rhombohedral CaAg3 [R-3m]; r2SCAN (remark: metallic, and in good metals electrons carry most of the heat); bulk-to-shear modulus ratio: 2.96; speed of sound (longitudinal): 3.75 km s⁻¹; shear sound velocity: 1.81 km s⁻¹; mean sound speed: 2.03 km s⁻¹; Θ_D: 219 K; minimum lattice contribution to the thermal conductivity: 0.53 W/(m·K)
CuMgO2 [Cmme]; r2SCAN; bulk-to-shear modulus ratio: 1.80; speed of sound (longitudinal): 7.29 km s⁻¹; shear sound velocity: 4.12 km s⁻¹; mean sound speed: 4.58 km s⁻¹; Θ_D: 645 K; minimum lattice contribution to the thermal conductivity: 1.9 W/(m·K)
tetragonal AgZn2MnS4 [I-42m]; r2SCAN (remark: metallic, and in good metals electrons carry most of the heat); bulk-to-shear modulus ratio: 3.86; speed of sound (longitudinal): 4.70 km s⁻¹; shear sound velocity: 2.06 km s⁻¹; mean sound speed: 2.33 km s⁻¹; Θ_D: 253 K; minimum lattice contribution to the thermal conductivity: 0.65 W/(m·K)
hexagonal LaAuBi [P63/mmc]; r2SCAN+rVV10 (remark: metallic, and in good metals electrons carry most of the heat); bulk-to-shear modulus ratio: 2.08; speed of sound (longitudinal): 3.19 km s⁻¹; shear sound velocity: 1.73 km s⁻¹; mean sound speed: 1.93 km s⁻¹; Θ_D: 189 K; minimum lattice contribution to the thermal conductivity: 0.40 W/(m·K)
monoclinic AsP3 [Cm]; r2SCAN+rVV10; bulk-to-shear modulus ratio: 1.51; speed of sound (longitudinal): 4.38 km s⁻¹; shear sound velocity: 2.60 km s⁻¹; mean sound speed: 2.88 km s⁻¹; Θ_D: 312 K; minimum lattice contribution to the thermal conductivity: 0.71 W/(m·K)
tetragonal Zr4NiPt [I422]; r2SCAN (remark: metallic, and in good metals electrons carry most of the heat); bulk-to-shear modulus ratio: 7.02; speed of sound (longitudinal): 4.27 km s⁻¹; shear sound velocity: 1.48 km s⁻¹; mean sound speed: 1.68 km s⁻¹; Θ_D: 186 K; minimum lattice contribution to the thermal conductivity: 0.56 W/(m·K)
orthorhombic cerium (Ce) [Cmcm]; r2SCAN (remark: metallic, and in good metals electrons carry most of the heat); bulk-to-shear modulus ratio: 1.25; speed of sound (longitudinal): 3.21 km s⁻¹; shear sound velocity: 2.00 km s⁻¹; mean sound speed: 2.20 km s⁻¹; Θ_D: 223 K; minimum lattice contribution to the thermal conductivity: 0.46 W/(m·K) [expt.: Ce (Fm-3m): longitudinal speed of sound 2.3 km/s (polycrystal, ultrasonic pulse echo); Ce (fcc (A1), Fm-3m): transverse speed of sound 1330 m/s; Ce (phase not stated): Debye temperature 179 K (calorimetric, limit T to 0 K)]
monoclinic Hf4AuSi4 [C2/m]; r2SCAN (remark: metallic, and in good metals electrons carry most of the heat); bulk-to-shear modulus ratio: 1.74; speed of sound (longitudinal): 5.08 km s⁻¹; shear sound velocity: 2.90 km s⁻¹; mean sound speed: 3.22 km s⁻¹; Θ_D: 373 K; minimum lattice contribution to the thermal conductivity: 0.92 W/(m·K)
tetragonal CdAu2F8 [P4/mcc]; r2SCAN; bulk-to-shear modulus ratio: 1.36; speed of sound (longitudinal): 2.86 km s⁻¹; shear sound velocity: 1.75 km s⁻¹; mean sound speed: 1.93 km s⁻¹; Θ_D: 230 K; minimum lattice contribution to the thermal conductivity: 0.57 W/(m·K)
orthorhombic Cs3IO5 [Cmcm]; r2SCAN; bulk-to-shear modulus ratio: 2.12; speed of sound (longitudinal): 3.07 km s⁻¹; shear sound velocity: 1.65 km s⁻¹; mean sound speed: 1.85 km s⁻¹; Θ_D: 196 K; minimum lattice contribution to the thermal conductivity: 0.45 W/(m·K)
tetragonal CaFeIrGe2 [I-4m2]; r2SCAN (remark: metallic, and in good metals electrons carry most of the heat); bulk-to-shear modulus ratio: 2.00; speed of sound (longitudinal): 4.68 km s⁻¹; shear sound velocity: 2.56 km s⁻¹; mean sound speed: 2.86 km s⁻¹; Θ_D: 328 K; minimum lattice contribution to the thermal conductivity: 0.81 W/(m·K)
rhombohedral magnesium sulfide (MgS) [R3m]; r2SCAN; bulk-to-shear modulus ratio: 2.83; speed of sound (longitudinal): 6.53 km s⁻¹; shear sound velocity: 3.20 km s⁻¹; mean sound speed: 3.60 km s⁻¹; Θ_D: 378 K; minimum lattice contribution to the thermal conductivity: 0.90 W/(m·K)